r²SCAN+rVV10 gives MoTeSe in P6_3mc a calculated density of 7.29 g/cm^3, an energy relative to competing phases of 24 meV/atom and a cohesive energy (E_coh) of 4.24 eV/atom.
r²SCAN+rVV10 predicts that LiTlS in P4/nmm has an average volume per atom of 21 Å3/atom.
r²SCANh predicts that Cd2Zn2TeSe3 in C2 has a computed band gap Eg of 1.8 eV.
r²SCAN+rVV10 gives NiRuP6 in C2/m an average volume per atom of 15 Å3/atom.
When Ca2SnO4 (Pbam) is measured, the volume is 13.02 Å³/atom (diffraction). r²SCANh predicts that Ca2SnO4 in Pbam has an average volume per atom of 13 Å3/atom.
r2SCAN gives YMoN2 in P-1 (temperature: 300) a c-axis lattice thermal conductivity at room temperature from the Boltzmann transport equation with r2SCAN of 16.63 W/(m·K).
When GdPb3 (Pm-3m) is measured, the volume is 28.13 Å³/atom (diffraction). r²SCAN+rVV10 gives GdPb3 in Pm-3m an average volume per atom of 28 Å3/atom.
G0W0 from r²SCAN (with r²SCAN's spin-orbit coupling added) predicts that Zn2Sn2As3P in C2 has a computed min. direct gap (G0W0, incl. SOC) of 0.89 eV and a computed difference between the direct and fundamental band gaps (G0W0+SOC) of 0.00 eV.
Boltzmann equation in r²SCAN+U gives Mg30ZnNiO32 in P4/mmm (remark: without scattering by spins) a κL,max/κL,min (r2SCAN+U, 300 K) of 1.02, a lattice thermal conductivity κl along the lowest-conductivity direction, calculated with r²SCAN+U at room temperature of 30.68 W/(m·K) and a directionally averaged κL at room temperature (BTE, r2SCAN+U) of 30.87 W/(m·K).
r2SCAN gives YMo2Co10 in Immm an average volume per atom of 13 Å3/atom.
linear response in r²SCAN gives BaNi8P4 in I4/m a r2SCAN e-ph coupling parameter λ (incl. SOC correction, if any) of 0.37.
G0W0 from r²SCAN gives Ag3Au2Sn in R32 (start: r²SCAN) a G_0W_0(r²SCAN) QP spectral weight Z at the Fermi energy of 0.78, a band narrowing at EF from r2SCAN to G0W0 of -2 % and an occupied quasiparticle bandwidth from one-shot GW on r2SCAN of 7.43 eV.
r²SCANh predicts that GaAs3O6 in Cmc21 has a computed band gap Eg of 4.3 eV.
rev-vdW-DF2 predicts that ZnInCl3 in P1 has an average volume per atom of 27 Å3/atom.
AMSET without the carriers' screening of phonons (r²SCAN's bands fitted to HSE06's, with spin-orbit coupling) predicts that InGeTe3 in R-3 (temperature: 600, bands: hse06, carriers: electrons, doping: 19) has an intrinsic electron–polar-phonon scattering rate at 600 K of 75.7 per ps and a Seebeck coefficient calculated with AMSET at 600 K and an electron concentration of 10¹⁹ cm⁻³ of -363 uV/K.
r2SCAN gives ReAlGe in I4mm an average volume per atom of 14 Å3/atom.
r2SCAN predicts that the (01-18) surface of SrAl2O(BO3)2 in R-3c has a surface energy of 0.8 J m⁻².
r2SCAN predicts that Ni7Ge in Fm-3m has a net magnetic moment μ of 0.5 μB per atom.
r²SCAN+rVV10 predicts that In3SbSe6 in P-1 has an average volume per atom of 29 Å3/atom.
r²SCAN+U+rVV10 predicts that Ba2TiOF6 in C2/m has a bulk elastic modulus of 62 GPa.
r2SCAN predicts that L21 Co2MnSb has a minimum plasma energy over polarizations of 5.23 eV, an Ep,mid/Ep,max of the three principal plasma energies of 1, a solar absorptance of a flat surface of 49 %, a T_vis (daylight, 10 nm thick film) of 22 %, a −ε1/ε2 at 633 nm of 0.00 and an optical reflectivity at a wavelength of 633 nm of 41 %.
r²SCAN+rVV10 gives KAuSe2 in P4/mbm a net magnetic moment μ of 0.0 μB per atom.
Boltzmann equation in r²SCAN+rVV10, with S's mass set to 127.6 gives As2Te2S in P2_1/c (temperature: 300, mass of: S, mass: 127.6) a coherence fraction κC/(κP + κC) at room temperature from r2SCAN BTE calculations with one element's mass modified of 3.60 %, a four-phonon scattering fraction for heat-carrying modes at room temperature from the Boltzmann transport equation with r2SCAN and an altered atomic mass for one element of 9.1 %, a phonon mean free path at 50% cumulative lattice thermal conductivity at room temperature (BTE, r2SCAN, one element's mass changed) of 25.2 nm, a lattice thermal conductivity along the a axis at room temperature from the Boltzmann transport equation in r2SCAN with the atomic mass of one element changed of 1.77 W/(m·K), a b-axis lattice thermal conductivity at room temperature (BTE, r2SCAN) with the atomic mass of one element changed of 0.75 W/(m·K) and a lattice thermal conductivity along the c axis at room temperature (BTE, r2SCAN, one element's mass modified) of 2.58 W/(m·K).
r²SCAN, for the best-conducting or the mean polarisation predicts that Hf4AlC2 in Cmcm (remark: above a zero of ε1 at 1.29 eV that is too damped to count) has a lowest plasmon energy for the electric field along the most conductive direction or averaged over directions of 19.28 eV.
r2SCAN predicts that the Fe5Ga2Si (001) surface in C2/m has a surface energy of 1.6 J m⁻².
r²SCAN+rVV10 gives CuAsTe in Pnma a width of the spectral range with hyperbolic behavior of 0.00 eV, a CIE 1976 a,b chroma of 1, a CIELAB lightness of 69, an a* (+ red, − green) of 1, a b* value of 0.2 and a minimum plasma energy over polarizations of 1.76 eV.
r²SCAN+rVV10 gives Y3Ge2 in P4/mbm (remark: the magnetic order is undecided) a max. atomic moment of 0.11 Bohr magnetons, a saturation magnetic polarisation Js of 0.06 T, an absolute value of the spin polarization at EF of 3 % and an energy gain of the FM state over the most stable alternative spin configuration of 3 meV per magnetic atom.
r2SCAN gives La2Ni4CuB4 in C2/m a ρph(300 K) along the most conductive axis of 75.14 micro-ohm cm.
anisotropic Eliashberg theory in r²SCAN predicts that Nb3AlC2 in P6_3/mmc has a Tc (anisotropic Eliashberg, r2SCAN, any SOC correction included) of 0.6 K.
r2SCAN gives the Ca3SnF2 (120) surface in Pnma a surface energy of 0.8 J m⁻².
r²SCAN+rVV10 gives the SrGaGe (0001) surface in P6_3/mmc a surface energy of 1.0 J m⁻².
r2SCAN predicts that LaHg2Bi in P4/mmm has an enthalpy of formation of -0.6 eV/atom.